First-principles data

At the r2SCAN level, monoclinic AgAsHgS3 in Cc shows a hole effective mass (harmonic mean over directions) of 0.995 m_e.
At the PBEsol level, orthorhombic AlGa2N3 in Immm shows a calculated energy band gap of 1.3 eV. When AlGa2N3 (alloy, P63mc) is measured, the band gap is 4.09 eV (film, photoluminescence peak).
According to PBE, orthorhombic Ba2BiO6Ta in Pmm2 (+4.5% biaxial strain in the (100) plane) (remark: without LO-TO splitting) has a highest Γ-point phonon frequency of 745 cm-1.
At the PBEsol level, 2H-CSi (+3.38% shear strain between [0001] and [1-100]) shows a calculated energy band gap of 2.0 eV. When unstrained CSi (2H, P63mc) is measured, the band gap is 3.3 eV.